DFT results

orthorhombic Ga2SiO5 (Pnma); PBE; a-axis lattice constant: 8.030 Å; unit-cell edge length b: 5.995 Å; lattice constant c: 7.809 Å
monoclinic ordered In0.5GaAl0.5O3 (Cm); PBEsol; a-axis lattice constant: 12.32 Å; unit-cell edge length b: 3.073 Å; lattice constant c: 5.985 Å
rokühnite (H4FeO2Cl2); PBE; a-axis lattice constant: 7.956 Å; unit-cell edge length b: 8.401 Å; lattice constant c: 3.723 Å; β (conventional cell): 105.0 °; vs observed: a = 7.352, b = 8.561, c = 3.637 Å (298 K, X-ray powder diffraction, on the paper's own axes)
tetragonal ordered Hf0.25Zr0.75O2 (I-42m), Nb at the Zr position (Nb_Zr) (site 1 of 2), 1 in 12; r2SCAN; a-axis lattice constant: 5.082 Å; lattice constant c: 10.43 Å; mean dopant-site bond length (CN = 4): 2.004 Å; relative variation of the volume per atom: -0.274 %